First-principles data

SCAN+rVV10 gives Zr2GaN (space group P6_3/mmc) a N(E) within ~0.2 eV of EF of 0.316 states/eV per atom.

DFT (PBEsol) predicts that KMg4As3 (space group P4/mmm) has an average volume per atom of 25 Å3/atom.

AM05 predicts that LiMg2Ir3Ni3Ga3 (space group Imm2) (remark: doubtful: it includes the strain energy of another functional's geometry) has a ΔE_mix vs. F-43m MgIrNiGa and F-43m LiIrNiGa of -4.176 meV per atom.

DFT (PBEsol) predicts that Mg3ZnS2SeTe (space group Pm) has a mean clamped-ion dielectric constant of 5.288 and an orientationally averaged refractive index in the long-wavelength limit of 2.300.

Experimentally, ZnTe (F-43m) has a volume of 28.08 Å³/atom (diffraction). Stillinger-Weber (force field) predicts that ZnTe (space group P6_422) (remark: doubtful: it relaxed to a cell whose proportions differ from the given one's by over 8%) has an average volume per atom of 27 Å3/atom.

rVV10 gives LiI (space group P-3m1) a lowest zone-centre optic mode frequency (negative when imaginary) of 45.67 1/cm.

rev-vdW-DF2 predicts that Ca4Cu3AuGa2 (space group Cm) (+1% biaxial strain in the (001) plane) has a computed band gap Eg of 0.0 eV.

SevenNet-l3i5 (machine-learned potential) predicts that TiSiC2 (space group R3m) (remark: without LO-TO splitting) has a highest Γ-point phonon frequency of 817 1/cm.

PET-OMat-S (machine-learned potential) gives Al4PAsSb2 (space group Pmm2) a bulk elastic modulus of 60 GPa.

PBE0-1/3 gives Pb2Sn2Se2TeS (space group Cm) a computed band gap Eg of 1.4 eV.

HSE06 hybrid DFT gives Y2AlInO6 (space group Cm) an average volume per atom of 13 Å3/atom.

DFT (PBEsol) gives Na2LiRhH6 (space group P-3m1) (+1.6% biaxial strain in the (0001) plane) a lowest zone-centre optic mode frequency (negative when imaginary) of 126.9 1/cm.

DFT (PBEsol) gives BaGa2Sn3 (space group P6/mmm) an average volume per atom of 27 Å3/atom.

Measurements on S (R-3) at ambient pressure find a volume of 23.56 Å³/atom (183 K, diffraction). HSE06+D3 gives rhombohedral S (external pressure of 0.5 GPa) an average volume per atom of 24 Å3/atom.

DFT (PBEsol) gives InAlPAs (space group R3m) (+0.5% biaxial strain in the (0001) plane) an average volume per atom of 24 Å3/atom.

r2SCAN+SOC predicts that ZrTaRu (space group I4mm) has a ΔEf of -0.4 eV atom⁻¹.

SevenNet-l3i5 (machine-learned potential) gives AlO (space group I4/mmm) a highest phonon frequency at q = 0 for the cell used in the calculation of 628.4 1/cm.

GW (G0W0 from PBEsol) predicts that Nb2VMo (space group Fm-3m) has a N(E) within ~0.2 eV of EF of 1.263 states/eV per atom and an average vF of 4.957 10⁵ m/s.

PET-OMat-S (machine-learned potential) gives KPbIrH6 (space group P3m1) (remark: doubtful: it relaxed to a cell whose proportions differ from the given one's by over 8%) a Hill-averaged shear modulus GH of 6.50 GPa, a polycrystalline Young's modulus (Hill) of 16.73 GPa, an elastic stiffness c11 of 42.71 GPa, an elastic stiffness c12 of 11.21 GPa, an elastic stiffness c13 of 10.73 GPa and an elastic stiffness c33 of 8.74 GPa.

r2SCAN meta-GGA predicts that ZrSi2C3 (space group Imm2) (+1.5% [010] uniaxial strain) (remark: without LO-TO splitting) has a highest Γ-point phonon frequency of 798 1/cm.

HSE06+D3(BJ) gives Cu2TeI3Br3 (space group P1) a bulk elastic modulus of 20 GPa.

vdW-DF2 predicts that Ba2CoAgC (space group P4/mmm) (external pressure of 3 GPa) has an average volume per atom of 26 Å3/atom.

HSE06 hybrid DFT gives ordered La2Se2.5S0.5 (space group Pm) (remark: without LO-TO splitting) a highest Γ-point phonon frequency of 281 1/cm.

r2SCAN+D3(BJ) predicts that KNaCdSe2 (space group I-4m2) has a ΔEf of -1.1 eV atom⁻¹.